[HSE06+D3(BJ)] LaAlSb2S6 [R3m, #160] (remark: without LO-TO splitting): highest phonon wavenumber at q = 0 (without LO–TO splitting) = 360 cm^-1
[DFT (PBEsol)] In5N2PAs2 [R3m, #160], under biaxial strain of +2.4% in the (0001) plane (remark: without LO-TO splitting): highest phonon wavenumber at q = 0 (without LO–TO splitting) = 505 cm^-1
[DFT (PBEsol)] niobium arsenide [I4_1md, #109], ε_biax = +2.4% in the (100) plane, all other strains zero (remark: without LO-TO splitting): highest phonon wavenumber at q = 0 (without LO–TO splitting) = 253 cm^-1 [measured: NbAs (I41md): highest zone-centre phonon 268 cm⁻¹ (at room temperature, by Raman spectroscopy, on a single crystal)]
[optB88-vdW] Ag2RhO2F [P-3m1, #164] (remark: without LO-TO splitting): highest phonon wavenumber at q = 0 (without LO–TO splitting) = 455 cm^-1